Computed values

Mg2CdTeSe2 (P21) by r2SCAN -> D_calc 4.210 g/cm³, mean distance to the closest neighbouring atom 2.627 angstrom, lattice parameter a 7.551 angstrom, unit-cell edge length b 7.111 angstrom, lattice parameter c 7.562 angstrom, lattice parameter β (conventional cell) 119.8 °
L10 ZnPt by r2SCAN -> D_calc 15.28 g/cm³, mean distance to the closest neighbouring atom 2.664 angstrom, lattice parameter a 2.848 angstrom, lattice parameter c 3.488 angstrom, mean bond length between the Zn site and its 12 nearest neighbours 2.726 angstrom [experimental value: a = 2.864, c = 3.51 Å (diffraction)]
ordered K1.5Rb0.5InSb (Pm) by PBEsol -> D_calc 3.843 g/cm³, mean distance to the closest neighbouring atom 3.243 angstrom, lattice parameter a 6.844 angstrom, unit-cell edge length b 5.849 angstrom, lattice parameter c 8.006 angstrom, lattice parameter β (conventional cell) 114.3 °
In2SeBr2Cl2 (Fmmm) by HSE06 -> D_calc 3.736 g/cm³, mean distance to the closest neighbouring atom 2.749 angstrom, lattice parameter a 8.635 angstrom, unit-cell edge length b 10.23 angstrom, lattice parameter c 10.86 angstrom, average nearest-neighbor distance for chlorine atoms 2.446 angstrom
ScInZr2B4 (Cmmm) by r2SCAN -> D_calc 5.405 g/cm³, mean distance to the closest neighbouring atom 2.412 angstrom, lattice parameter a 6.719 angstrom, unit-cell edge length b 9.735 angstrom, lattice parameter c 3.621 angstrom, mean bond length between the B site and its 6 nearest neighbours 2.458 angstrom
RbAgBr2 (R-3m) by r2SCAN -> D_calc 4.687 g/cm³, mean distance to the closest neighbouring atom 3.060 angstrom, lattice parameter a 4.439 angstrom, lattice parameter c 21.99 angstrom, mean bond length between the Ag site and its 6 nearest neighbours 2.955 angstrom
elpasolite Cs2NaLuBr6 (Fm-3m) by HSE06 -> D_calc 4.265 g/cm³, mean distance to the closest neighbouring atom 3.020 angstrom, lattice parameter a 11.37 angstrom, mean bond length between the Br site and its 2 nearest neighbours 2.842 angstrom [experimental value: a = 11.233 Å (elpasolite (cubic K2NaAlF6 type), powder X-ray diffraction); Cs2NaLuBr6 (Fm-3m): density 4.3 g/cm³ (Ce-doped)]
SmCu2Ge2 (I4/mmm) by PBEsol (remark: not the ground state) -> D_calc 8.252 g/cm³, mean distance to the closest neighbouring atom 2.568 angstrom, lattice parameter a 4.105 angstrom, lattice parameter c 10.10 angstrom, mean bond length between the Sm site and its 16 nearest neighbours 3.205 angstrom [experimental value: a = 4.097, c = 10.25 Å (single crystal, 295 K, single-crystal X-ray diffraction)]